| crystal | symmetry | case | method | result | experimental value |
|---|---|---|---|---|---|
| Ni$_6$InAs | P4/mmm | (100)-plane biaxial strain: +2.4% | WC | theoretical electronic band gap 0.0 eV | - |
| CuSnAl | Fmmm | - | PET-MAD-S 1.6 (machine-learned potential) | lowest optical phonon frequency at Γ (imaginary shown as negative) 76.59 cm-1 | - |
| manganese thiophosphate | C2/m | - | rev-vdW-DF2 | largest on-site spin moment 4.156 Bohr magnetons | ordered moment = 4.43 μB (monoclinic layered, antiferromagnetic, for Mn, neutron powder diffraction) |
| TiCrAlC | P$\bar{3}$m1 | ordering with P3m1 symmetry, 17% of pairs unlike | PBEsol | DOS near E$_F$ (about ±0.4 eV) 0.689 states/eV per atom; configurational energy (P63mc ordering taken as zero) 34.66 meV/atom | - |
| bcc elemental thallium | - | - | PET-MAD-S 1.6 (machine-learned potential) | bulk modulus K 27 GPa | Tl (hcp, P63/mmc): bulk modulus = 35.9 GPa |
| Fe$_4$CoO$_5$ | I4/mmm | +4.5% [110]/[001] shear strain | PBEsol | magnetization M 1.9 μ_B/atom | - |
| cadmium(II) telluride | I$\bar{4}$m2 | - | PBEsol | DOS near E$_F$ (about ±0.2 eV) 0.351 states/eV per atom; mean Fermi velocity ⟨v$_F$⟩ 10.62 10⁵ m/s | - |
| corundum-type In2O3 | R-3c | -2.4% biaxial strain in the (0001) plane, other dimensions held | PET-MAD-S 1.6 (machine-learned potential) | E$_{strain}$ 21.76 meV/atom; average in-plane normal stress (+ tensile, − compressive) -12.06 GPa | - |